{"compound": "epsilon-Cu3Sn", "space_group": "Pmmn", "system": "+2.4% isotropic strain within the (001) plane", "method": "PBEsol", "DOS near EF (about ±0.2 eV) [states/eV per atom]": 0.252, "mean in-plane stress (negative in compression) [GPa]": 3.165}
{"compound": "InI", "system": "sheet", "method": "HSEsol", "calculated energy gap [eV]": 2.53}
{"compound": "NbS2", "space_group": "R3m", "system": "at 8 GPa", "method": "PBE+D3(BJ)", "DOS near EF (about ±0.2 eV) [states/eV per atom]": 0.791, "average electron speed at the Fermi level [10⁵ m/s]": 2.816, "H − H(2H, trigonal prismatic) [meV/atom]": -15.87}
{"compound": "hcp cobalt", "measured": "volume 11.07 Å³/atom (diffraction)", "method": "RPBE", "atomic volume [A^3/atom]": 11.3}
{"compound": "Co3NiSi4", "space_group": "R3", "system": "pressure: 1.5 GPa", "method": "LDA", "atomic volume [A^3/atom]": 10.3}
{"compound": "niggliite (PtSn)", "method": "LDA", "DOS near EF (about ±0.2 eV) [states/eV per atom]": 0.371, "average electron speed at the Fermi level [10⁵ m/s]": 9.557}
{"compound": "Pb2HfTiO6", "space_group": "P4mm", "method": "HSE06", "calculated minimum direct energy gap [eV]": 4.075}
{"compound": "NaScTe2", "space_group": "I4/mcm", "method": "PET-OMat-S+D3(BJ) (machine-learned potential)", "formation energy per atom [eV per atom]": -0.99}
{"compound": "InAl2PAs2", "space_group": "Imm2", "method": "HSE06@PBE", "calculated energy gap [eV]": 2.00}
{"compound": "MnNi2Zn", "space_group": "Pmmm", "method": "PET-OMat-S (machine-learned potential)", "formation energy per atom [eV per atom]": -0.17}
{"compound": "AlB5N5P", "space_group": "Cm", "method": "PBE+D3(BJ)", "formation energy per atom [eV per atom]": -0.91}
{"compound": "zinc-blende gallium arsenide", "space_group": "F-43m", "measured": "band gap 1.42 eV (zincblende, 298 K)", "method": "GW (G0W0@PBE)", "calculated energy gap [eV]": 1.21}
{"compound": "LuPt2Si2", "space_group": "I4/mmm", "method": "r2SCAN", "DOS near EF (about ±0.2 eV) [states/eV per atom]": 0.530}
{"compound": "ordered Ge0.9Si0.1", "space_group": "I-4m2", "system": "sheared by +2.25% between the [100] and [001] axes", "method": "PBE+D3(BJ)", "remark": "without LO-TO splitting", "top zone-centre optical mode [cm⁻¹]": 386}
{"compound": "Zr5Al2C3", "space_group": "R-3m", "system": "+0.5% isotropic strain within the (0001) plane", "method": "LDA", "DOS near EF (about ±0.2 eV) [states/eV per atom]": 0.284}
{"compound": "Cu6SbAsSe8", "space_group": "Amm2", "method": "PBEsol", "calculated energy gap [eV]": 0.00}